First-principles data

Formula	Symmetry	lab value	Method	Result
CsCl-type MgRh	Pm-3m	-	GGA-PBEsol	density of electronic states g(E) within roughly 0.2 eV on either side of the Fermi level 0.622 states/eV per atom; mean carrier speed at the Fermi energy 6.001 10⁵ m/s; polarization-averaged intraband plasma energy 6.992 eV; direction-averaged resistivity scaling figure of merit (ρ_0λ) 7.743 10⁻¹⁶ Ω m²
NaCl-type strontium telluride	-	smallest direct gap = 3.6 eV (optical spectroscopy)	HSE06@PBE	computed energy gap 2.41 eV
rock-salt barium selenide	Fm-3m	band gap = 3.7 eV	B3PW91	computed energy gap 3.20 eV
tetragonal RhLaSi3	I4mm	a = 4.269, c = 9.829 Å (BaNiSn3 type, powder x-ray diffraction)	GGA-PBEsol	density ρ 6.151 g/cm^3; mean nearest-neighbor separation 2.519 Å; a 4.239 Å; cell length c 9.795 Å; mean first-shell distance at the Si site 2.463 Å